Computed values

[MACE-MPA-0 (machine-learned potential)] monoclinic ordered In0.5Ga0.5Se0.5Te0.5 in C2: V/N = 31.2 Å³/atom
[SevenNet-0+D3(BJ) (machine-learned potential)] cubic ordered SrZr0.75Ti0.25O3 in Im-3m: V/N = 13.9 Å³/atom
[SevenNet-0 (machine-learned potential)] rhombohedral NaLiMgC2O6 in R3: V/N = 10.6 Å³/atom
[PET-MAD-S 1.6 (machine-learned potential)] orthorhombic MoW2O9 (molybdenum tungsten oxide) in Cmmm: V/N = 14.9 Å³/atom
[DFT (PBEsol)] cubic intermetallic RhSn in P2_13: V/N = 16.9 Å³/atom [experimental value: volume 16.90 Å³/atom (diffraction)]
[PBE+D3] orthorhombic ordered In0.5Ga0.25Al0.25P in Pmm2: V/N = 23.2 Å³/atom
[DFT (PBE)] orthorhombic IrPtGe2 (iridium platinum germanide) in Pmc2_1: V/N = 16.3 Å³/atom
[DFT (PBE)] hexagonal TaV3Nb2N6 (tantalum vanadium niobium nitride) in P-6: V/N = 10.7 Å³/atom
[rVV10] SnGeSeTe in Pm: V/N = 29.7 Å³/atom
[SevenNet-l3i5 (machine-learned potential)] FeSi-type RuSi: V/N = 13.4 Å³/atom
[DFT (PBEsol)] ScAl3O6 in R3: V/N = 9.2 Å³/atom
[PET-OMAD-S (machine-learned potential)] cubic intermetallic LiPd2Sn in Fm-3m: V/N = 15.2 Å³/atom [experimental value: volume 15.36 Å³/atom (diffraction)]
[SevenNet-0 (machine-learned potential)] tetragonal GaNbO4 (gallium niobium oxide) in I-4m2: V/N = 12.7 Å³/atom [experimental value: GaNbO4 (C2): volume 12.59 Å³/atom (diffraction)]
[MACE-MPA-0 (machine-learned potential)] AlBN2 in R3m: V/N = 8.3 Å³/atom
[PET-MAD-S 1.6 (machine-learned potential)] cubic ordered BeTe0.75Se0.25 in P-43m: V/N = 21.2 Å³/atom
[PET-OMAD-S (machine-learned potential)] trigonal Ge6SiC in P3m1: V/N = 19.5 Å³/atom